Computed values

At the GGA-PBEsol level, SrLa2S2F4 (space group I4/mmm) (-0.5% biaxial strain in the (001) plane) shows an atomic volume of 17.5 Å³/atom.
According to HSE, BaAg2SnO4 (space group I222) has an atomic volume of 16.8 Å³/atom.
According to r²SCAN+rVV10, Mg2Nb2Se7 (space group C2/m) has an atomic volume of 28.0 Å³/atom.
At the BLYP level, LaAu3B (space group Pm-3m) shows an atomic volume of 20.8 Å³/atom.
At the PET-OMAD-S (machine-learned potential) level, RbScO2 (space group P63/mmc) (+1% uniaxial strain parallel to [1-100]) shows an atomic volume of 14.4 Å³/atom. Experiment gives unstrained RbScO2 (P63/mmc) a volume of 14.63 Å³/atom (diffraction).
At the MS1 level, Ba2ZnCu (space group P4/mmm) shows an atomic volume of 32.4 Å³/atom.
According to DFT-LDA, MgNi3B (space group Pm-3m) has an atomic volume of 10.8 Å³/atom.
At the r²SCAN level, ZrRuSi (space group Pnma) shows an atomic volume of 16.1 Å³/atom. Experiment gives ZrRuSi (P-62m) a volume of 15.78 Å³/atom (diffraction).
At the EAM (force field) level, Au3Cu (space group P63/mmc) shows an atomic volume of 15.7 Å³/atom. In experiments on Au3Cu (Pm-3m), the volume is 15.76 Å³/atom (diffraction).
According to HSE, YRhIn2 (space group Cmcm) (+0.8% (100) biaxial strain) has an atomic volume of 21.7 Å³/atom.
At the DFT-LDA level, Ta2SiB (space group P63/mmc) shows an atomic volume of 13.8 Å³/atom.
At the SevenNet-l3i5 (machine-learned potential) level, EuFeGe3 (space group I4mm) shows an atomic volume of 18.8 Å³/atom.